4H-NbSe2: theory against experiment

Band gap
- calculated, r²SCAN+rVV10: 0.00 eV
- calculated, rev-vdW-DF2: 0.00 eV
- calculated, DFT-PBEsol: 0.00 eV
- calculated, LDA+SOC: 0.00 eV
- calculated, DFT (LDA): 0.00 eV
- calculated, r²SCAN+D3(BJ): 0.00 eV
- calculated, optB88-vdW: 0.00 eV
- calculated, PBEsol+DMFT: 0.00 eV
- calculated, DFT-r2SCAN: 0.00 eV
- calculated, PBE+D3(BJ): 0.00 eV
- calculated, SCAN+rVV10: 0.00 eV
- calculated, MS2: 0.00 eV
- experiment: 0 eV (a metal, no gap)

Volume
- calculated, rev-vdW-DF2: 21.56 Å³/atom
- calculated, PBE+D3(BJ): 20.64 Å³/atom
- calculated, r²SCAN+rVV10: 22.41 Å³/atom
- calculated, r²SCAN+D3(BJ): 21.78 Å³/atom
- experiment: 22.24 Å³/atom (diffraction)
- experiment: 21.56 Å³/atom (diffraction)

Density
- calculated, r²SCAN+D3(BJ): 6.351 g/cm³
- calculated, r²SCAN+rVV10: 6.2 g/cm³
- calculated, PBE+D3(BJ): 6.726 g/cm³
- experiment: 6.28 g/cm³ (layered hexagonal)

Lattice constant c
- calculated, r²SCAN+D3(BJ): 25.26 Å
- calculated, PBE+D3(BJ): 24.45 Å
- experiment: 25.24 Å (4Ha)
- experiment: 25.45 Å (diffraction)
- experiment: 25.19 Å (layered hexagonal)

Lattice constant a
- calculated, PBE+D3(BJ): 3.421 Å
- calculated, r²SCAN+D3(BJ): 3.46 Å
- experiment: 3.449 Å (layered hexagonal)